Formula & Symmetry & Functional & Bulk modulus B0 [GPa] & experiment \\
\hline
CuCo₃Si₄O₁₀Cl₃ & Cm & r²SCAN+U+rVV10 & 60 & - \\
Na4Sn3GeP4 & P3m1 & r²SCAN+rVV10 & 37 & - \\
Lu₂YC & Immm & r²SCAN+D4 & 64 & - \\
SrMgTe₂ & R-3m & r2SCAN meta-GGA & 41 & - \\
K2BeSiH6 & P3m1 & r2SCAN meta-GGA & 11 & - \\
Pd₅GaAs & P4/mmm & r2SCAN meta-GGA & 169 & - \\
WMoSe₂S₂ & P-6m2 & r²SCAN+rVV10 & 55 & - \\
MoB₆O₁₂ & R-3 & r2SCAN meta-GGA & 47 & - \\
Tl₂WO₆ & Aea2 & r2SCAN meta-GGA & 81 & - \\
ZrSn(BO₃)₂ & R-3 & r2SCAN meta-GGA & 114 & - \\
Zr₂VRe₃ & R-3m & r2SCAN meta-GGA & 239 & - \\
Li₂Bi₂GaO₅(OH)₅ & P1 & r²SCAN+D4 & 70 & - \\
InSn₂Sb & R3m & r²SCAN+rVV10 & 45 & - \\
Zr₆AuBi₂ & P-62m & r²SCAN+rVV10 & 117 & - \\
MgHgTe2 & P3m1 & r²SCAN+rVV10 & 40 & - \\
Bi₂Se & P-3m1 & r²SCAN+rVV10 & 36 & - \\
Ca₆In₂NF & Fm-3m & r2SCAN meta-GGA & 44 & - \\
CsSc₃HfGeN₃ & Cmcm & r2SCAN meta-GGA & 39 & - \\
AgCd₂GaTe₄ & I-42m & r²SCAN+rVV10 & 46 & - \\
SrHo2Te4 & R-3m & r²SCAN+rVV10 & 29 & - \\
Li2MgSiTe4 & I-4 & r2SCAN meta-GGA & 28 & - \\
Ti3PdSb7 & Pnma & r2SCAN meta-GGA & 94 & - \\
GaVO3(OH)2 & P-1 & r²SCAN+rVV10 & 54 & - \\
cubic titanium disulfide & - & r²SCAN+rVV10 & 58 & TiS2 (P-3m1): bulk modulus 45.9 GPa (by x-ray diffraction under pressure) \\